DFT results

According to DFT (r2SCAN), cubic TiCoSi [#216] has a density of 5.271 g/cm³, a mean distance to the nearest neighbour of 2.399 Å, a lattice constant a of 5.539 Å and a mean distance from the Ti site to its 4 nearest neighbours of 2.399 Å.
According to DFT (r2SCAN), YBi [Pm-3m] has a density of 8.441 g/cm³, a mean distance to the nearest neighbour of 3.364 Å, a lattice constant a of 3.884 Å and a mean distance from the Y site to its 8 nearest neighbours of 3.364 Å.
At the DFT-PBEsol level, rhombohedral In2Au2Al3Sb7 [#160] (constrained to the In2Ga2Al3Sb7 lattice) shows a calculated band gap of 0.00 eV.
According to DFT (r2SCAN), trigonal Mg3Zn3S4Se2 [#156] (+2% [1-100] uniaxial strain, lateral dimensions fixed) has a mean electron effective mass of 0.21 m_e.
At the PBEsol+SOC level, Ni2SSe [P-4m2] (on the lattice of Pt2SSe) shows a density of states within about 0.2 eV of the Fermi level of 0.971 states/eV per atom and a largest orbital moment on one atom, in size of 0.021 μB.
At the hybrid DFT (HSE06) level, monoclinic Mn6S4SeTe [#8] (uniaxial [001] strain of +0.5%) (remark: not the ground state) shows a longest distance from Se to its first shell of neighbours of 2.595 Å and a mean transverse strain of -0.180 %.
At the DFT-PBEsol level, MgGaScSe2STe [P1] (on the lattice of MgGaAlSe2STe) shows a mean electron effective mass of 0.58 m_e.
According to DFT-PBEsol, tetragonal SrTiO3 [#140] (biaxial ε∥ = -3%, (001) plane) (remark: without LO-TO splitting) has a highest zone-center phonon frequency of 853 cm-1. When unstrained SrTiO3 (cubic perovskite, Pm-3m) is measured, the highest zone-centre phonon is 546 cm⁻¹ (earlier experimental reports).
At the DFT (LDA) level, monoclinic C8H4I2O2 [#15] (remark: doubtful) shows a hole mass (harmonic mean over directions) of 3.572 m_e.
According to DFT-PBEsol, cubic VRh3 [#221] (biaxial ε∥ = +1.6%, (001) plane) has a volume of 13.5 Å³/atom. Measurements on unstrained VRh3 (Pm-3m) find a volume of 13.66 Å³/atom (diffraction).
At the MACE-MPA-0 (machine-learned potential) level, tetragonal FePt6Ni [#123] (biaxial ε∥ = +1.5%, (001) plane) shows an energy relative to the unstrained cell of 5.305 meV/atom and a mean in-plane stress, positive in tension of 3.663 GPa.
According to DFT (LDA), monoclinic PdPt4 [#12] (+1% [010] uniaxial strain, lateral dimensions fixed) has a density of states within about 0.2 eV of the Fermi level of 1.926 states/eV per atom.
According to r2SCAN+SOC, cubic BaNbS3 [#221] has a volume of 23.2 Å³/atom.
At the PBEsol+D3(BJ) level, triclinic C4H15B11Br6Ge [#2] (remark: doubtful) shows a hole mass (harmonic mean over directions) of 2.544 m_e.
At the PET-OMat-S (machine-learned potential) level, tetragonal Ba2Mg4InSn3 [#115] shows a formation energy of -0.46 eV/atom.
According to PBEsol+DMFT, cubic Fe2MnPt [#225] has a largest lasting moment of a d shell in the paramagnet of 3.456 μB and a largest instantaneous moment of a d shell of 3.647 μB.